Q: What does GGA-PBEsol give for alpha-Zr in P63/mmc (remark: without LO-TO splitting)?
A: The highest-frequency Γ mode without LO–TO splitting is 159 cm^-1.

Q: What does GGA-PBEsol give for wurtzite LiI?
A: The volume is 32 Å^3/atom.
As measured, LiI (Fm-3m) has a volume of 27.00 Å³/atom (diffraction).

Q: What does GGA-PBEsol give for WTaCuAl5 in P4/mmm?
A: The c33 is 297.8 GPa, the c44 is 106.9 GPa, the Poisson's ratio (Hill) is 0.241, the polycrystalline longitudinal sound velocity is 5.969 km/s, the isotropic aggregate VS is 3.486 km/s and the θD from elastic constants is 468.2 K.

Task: estimate the GGA-PBEsol result for AuCu I (remark: without LO-TO splitting).
Answer: highest-frequency Γ mode without LO–TO splitting 204 cm^-1

Q: What does PBE0@PBE give for zinc-blende ZnSe ((001) in-plane biaxial strain of +2.25%)?
A: The calculated energy gap is 2.9 eV.
Experimentally, unstrained ZnSe (cubic, F-43m) has a band gap of 2.6 eV.

Q: What does GGA-PBEsol give for anti-CdI2-type Ta2C (remark: without LO-TO splitting)?
A: The highest-frequency Γ mode without LO–TO splitting is 666 cm^-1.

Q: What does GW (G0W0@PBE) give for B1 LiCl?
A: The calculated energy gap is 9.0 eV.
In the lab, LiCl (Fm-3m) shows a band gap of 9.5 eV (rock-salt, approximate).

Task: estimate the GGA-PBE result for AlBP2 in R3m (ε_biax = -1.5% in the (11-20) plane, all other strains zero).
Answer: energy relative to the unstrained structure 6.505 meV atom⁻¹ and mean in-plane stress (negative in compression) -4.394 GPa

Task: estimate the LDA result for ordered AlAs0.5P0.5 in R-3m.
Answer: volume 17 Å^3/atom

Task: estimate the PET-OMAD-S (machine-learned potential) result for BeTe in F-43m.
Answer: shear modulus (VRH average) 38.35 GPa, aggregate Young's modulus Y (VRH) 94.35 GPa, c11 94.39 GPa, c12 40.23 GPa, c44 48.42 GPa and Poisson's ratio (Hill) 0.230
As measured, BeTe (F-43m) has a C11 of 89 GPa (film, Raman frequencies of folded acoustic phonons).

Q: What does r²SCAN+D3(BJ) give for ordered Ge0.5Si0.5C in P-6m2 (uniaxial ε_[1-100] = -3%, ε⊥ = 0)?
A: The hole conductivity effective mass (directional harmonic mean) is 0.547 mₑ, the energy relative to the unstrained structure is 22.91 meV atom⁻¹ and the uniaxial stress (+ tensile, − compressive) is -16.15 GPa.

Q: What does PBE0 give for 2H-CuInO2 in P6_3/mmc?
A: The calculated energy gap is 2.4 eV.

Q: What does GW (G0W0@PBE) give for cubic AlSb?
A: The calculated energy gap is 1.7 eV.
Experiment gives it a band gap of 1.6 eV (300 K).

Q: What does GW (G0W0@LDA) give for Rb2PtC2 in P-3m1 (keeping the Cs2PtC2 lattice)?
A: The calculated min. direct gap is 1.412 eV.

Q: What does LDA give for CaSn in Cmcm (remark: doubtful)?
A: The average electron speed at the Fermi level is 3.742 10⁵ m/s.

Task: estimate the GGA-PBEsol result for W2CSi in P-6m2.
Answer: c13 206.8 GPa, c33 594.4 GPa, c44 238.6 GPa, polarization-averaged intraband plasma energy 4.215 eV, basal-plane Drude plasma energy ħω_p 3.649 eV and c-axis Drude plasma frequency 5.163 eV

Task: estimate the mBJ result for TlYS2 in R-3m (keeping the KYS2 lattice).
Answer: calculated energy gap 2.0 eV

Task: estimate the WC result for Cs2HF in P4/mmm (remark: doubtful: it includes the strain energy of another functional's geometry).
Answer: formation energy referenced to the Fm-3m phases of CsF and CsH 5.009 meV atom⁻¹

Task: estimate the GGA-PBEsol result for MgZnO2 in R-3m (+0.75% biaxial strain in the (11-20) plane).
Answer: calculated energy gap 2.4 eV
When Mg0.5Zn0.5O (alloy) is measured, the band gap is 4.5 eV (film).

Task: estimate the PET-OMAD-S (machine-learned potential) result for Nb3Sb in Pm-3n.
Answer: shear modulus (VRH average) 82.95 GPa, aggregate Young's modulus Y (VRH) 213.3 GPa, c11 301.2 GPa, c12 98.17 GPa, c44 72.45 GPa and Poisson's ratio (Hill) 0.286

Task: estimate the PET-MAD-S 1.6 (machine-learned potential) result for CdMg2Bi2 in P-3m1 (remark: without LO-TO splitting).
Answer: highest-frequency Γ mode without LO–TO splitting 220 cm^-1

Q: What does GGA-PBEsol give for LaPb3 in Pm-3m?
A: The a is 4.881 Å, the density ρ is 10.86 g/cm3, the mean distance to the closest neighbouring atom is 3.451 Å and the average distance between Pb and its 12 nearest neighbours is 3.451 Å.
As measured, LaPb3 (Pm-3m) has a = 4.893 Å (cubic).

Q: What does r²SCAN+rVV10 give for In2GaAsSb2 in I-4m2?
A: The calculated energy gap is 0.0 eV.

Q: What does GGA-PBEsol give for fluorite-type AuGa2 (+3% uniaxial strain parallel to [001])?
A: The calculated energy gap is 0.0 eV.
In the lab, unstrained AuGa2 (CaF2 type, Fm-3m) shows a band gap of 0 eV (a metal, no gap).